{"formula": "elpasolite Cs2LiYCl6", "case": "ε_[110] = +2%, uniaxial", "xc": "DFT-r2SCAN", "remark": "without LO-TO splitting", "top optical phonon [cm-1]": 279}
{"formula": "HgS2", "sg": "Pa-3, cubic", "xc": "PBE+D3(BJ)", "remark": "without LO-TO splitting", "top optical phonon [cm-1]": 477}
{"formula": "InGaS2", "sg": "P63mc, hexagonal", "case": "with the lattice vectors of InGaSe2", "xc": "PBE+D3(BJ)", "remark": "without LO-TO splitting", "top optical phonon [cm-1]": 295}
{"formula": "GeTiO3", "sg": "Pm-3m, cubic", "xc": "MACE-MPA-0 (machine-learned potential)", "remark": "without LO-TO splitting", "top optical phonon [cm-1]": 521}
{"formula": "HfTiCl8", "sg": "P2, monoclinic", "xc": "PBE+D3(BJ)", "remark": "without LO-TO splitting", "top optical phonon [cm-1]": 440}
{"formula": "CaTiO3", "sg": "P4mm, tetragonal", "case": "with the lattice vectors of PbTiO3", "xc": "DFT-PBE", "remark": "without LO-TO splitting", "top optical phonon [cm-1]": 744}
{"formula": "CaSrO4", "sg": "I422, tetragonal", "case": "ε_[001] = -1.5%, uniaxial", "xc": "DFT-r2SCAN", "remark": "without LO-TO splitting", "top optical phonon [cm-1]": 881}
{"formula": "ferroelectric LiNbO3", "case": "ε_[0001] = -0.8%, uniaxial", "xc": "DFT-PBEsol", "remark": "without LO-TO splitting", "top optical phonon [cm-1]": 879, "experimental value": "unstrained LiNbO3 (R-3): highest zone-centre phonon = 738 cm⁻¹ (powder, Raman scattering)"}
{"formula": "NaBiS2", "sg": "R-3m, rhombohedral", "xc": "DFT-PBE", "remark": "without LO-TO splitting", "top optical phonon [cm-1]": 247}
{"formula": "InBNP", "sg": "P3m1, trigonal", "case": "at a pressure of 12 GPa", "xc": "DFT-PBEsol", "remark": "without LO-TO splitting", "top optical phonon [cm-1]": 993}
{"formula": "ScAlN2", "sg": "P-6m2, hexagonal", "case": "with the lattice vectors of GaAlN2", "xc": "PET-OMAD-S (machine-learned potential)", "remark": "without LO-TO splitting", "top optical phonon [cm-1]": 848}
{"formula": "WMoO6", "sg": "P4mm, tetragonal", "xc": "PET-OMat-S (machine-learned potential)", "remark": "without LO-TO splitting", "top optical phonon [cm-1]": 964}
{"formula": "MoAsBr", "sg": "R3m", "xc": "PET-MAD-S 1.6+D3(BJ) (machine-learned potential)", "remark": "without LO-TO splitting", "top optical phonon [cm-1]": 316}
{"formula": "GaAlInP3", "sg": "P3m1, trigonal", "xc": "PET-MAD-S 1.6 (machine-learned potential)", "remark": "without LO-TO splitting", "top optical phonon [cm-1]": 437}
{"formula": "MgHgSeTe", "sg": "R3m, rhombohedral", "case": "ε_[1-100] = -4.5%, uniaxial", "xc": "DFT-PBEsol", "remark": "without LO-TO splitting", "top optical phonon [cm-1]": 257}
{"formula": "HfSnSi2O8", "sg": "I-4m2", "case": "-3.6% biaxial strain in the (001) plane", "xc": "MACE-MPA-0 (machine-learned potential)", "remark": "without LO-TO splitting", "top optical phonon [cm-1]": 1032}
{"formula": "NaLi5P2", "sg": "P3m1", "xc": "DFT-PBEsol", "remark": "without LO-TO splitting", "top optical phonon [cm-1]": 454}
{"formula": "Na2CoGaO4", "sg": "C2/m, monoclinic", "case": "ε_[010] = +0.8%, uniaxial", "xc": "PET-OMat-S+D3(BJ) (machine-learned potential)", "remark": "without LO-TO splitting", "top optical phonon [cm-1]": 561}
{"formula": "TiS2", "sg": "P-3m1, trigonal", "case": "under biaxial strain of +3% in the (0001) plane, other dimensions fixed", "xc": "PBE+D3(BJ)", "remark": "without LO-TO splitting", "top optical phonon [cm-1]": 353}
{"formula": "Pd2NBr", "sg": "P42, tetragonal", "xc": "PET-MAD-S 1.6 (machine-learned potential)", "remark": "without LO-TO splitting", "top optical phonon [cm-1]": 799}
{"formula": "L12 Fe3Ga", "sg": "Pm-3m", "xc": "WC", "remark": "without LO-TO splitting", "top optical phonon [cm-1]": 294}
{"formula": "Ru7Ni3", "sg": "Amm2, orthorhombic", "xc": "PET-OMat-S (machine-learned potential)", "remark": "without LO-TO splitting", "top optical phonon [cm-1]": 257}
{"formula": "L10 VIr", "case": "(001) in-plane biaxial strain of -0.75%", "xc": "PET-OMat-S (machine-learned potential)", "remark": "without LO-TO splitting", "top optical phonon [cm-1]": 235}
{"formula": "MgZnO2", "sg": "P4/mmm, tetragonal", "case": "(001) in-plane biaxial strain of -3%", "xc": "DFT-PBEsol", "remark": "without LO-TO splitting", "top optical phonon [cm-1]": 480}
{"formula": "HfS2", "sg": "P-3m1", "case": "on the lattice of HfSe2", "xc": "DFT (LDA)", "remark": "without LO-TO splitting", "top optical phonon [cm-1]": 311, "experimental value": "unstrained HfS2 (P-3m1): highest zone-centre phonon = 336 cm⁻¹ (single crystal, Raman scattering)"}
{"formula": "InP", "xc": "rSCAN", "remark": "without LO-TO splitting", "top optical phonon [cm-1]": 297, "experimental value": "highest zone-centre phonon = 308.2 cm⁻¹ (zincblende, 4.2 K, quoted from earlier work)"}
{"formula": "Ru2B3", "sg": "P63/mmc", "case": "-0.5% biaxial strain in the (0001) plane", "xc": "DFT-PBEsol", "remark": "without LO-TO splitting", "top optical phonon [cm-1]": 732}
{"formula": "rosiaite-type SrSb2O6", "case": "under biaxial strain of -3.6% in the (0001) plane, other dimensions fixed", "xc": "DFT-PBE", "remark": "without LO-TO splitting", "top optical phonon [cm-1]": 675}
{"formula": "O3-NaScO2", "sg": "R-3m, rhombohedral", "case": "ε_[0001] = +1.2%, uniaxial", "xc": "PET-MAD-S 1.6+D3(BJ) (machine-learned potential)", "remark": "without LO-TO splitting", "top optical phonon [cm-1]": 536}
{"formula": "ZrGeSiN4", "sg": "Pm, monoclinic", "xc": "PET-OMAD-S+D3(BJ) (machine-learned potential)", "remark": "without LO-TO splitting", "top optical phonon [cm-1]": 1001}
{"formula": "HfWO5", "sg": "Amm2", "xc": "PET-OMat-S (machine-learned potential)", "remark": "without LO-TO splitting", "top optical phonon [cm-1]": 865}
{"formula": "La2ScAlO6", "sg": "P-6m2, hexagonal", "xc": "DFT-PBEsol", "remark": "without LO-TO splitting", "top optical phonon [cm-1]": 857}